Simulation summary

[PBEsol] SnGeSi4 (P-1): volume = 22.5 Å³ per atom
[SevenNet-0 (machine-learned potential)] CaC2-type lutetium dicarbide: volume = 12.8 Å³ per atom
[SevenNet-l3i5 (machine-learned potential)] Pt2Ni (P-3m1): volume = 14.2 Å³ per atom
[r²SCAN+rVV10] BN (boron nitride) (No. 187): volume = 8.7 Å³ per atom [experiment: BN (F-43m): volume 5.91 Å³/atom (diffraction)]
[PBEsol] Hf2ZrSiO8 (No. 82): volume = 10.5 Å³ per atom
[PBE+D3] InP (indium phosphide): volume = 26.4 Å³ per atom [experiment: volume 25.27 Å³/atom (diffraction)]
[LDA] La3Pb7 intermetallic (No. 65): volume = 28.6 Å³ per atom
[LDA] ZrSn2GeSi2N8 (No. 6): volume = 13.2 Å³ per atom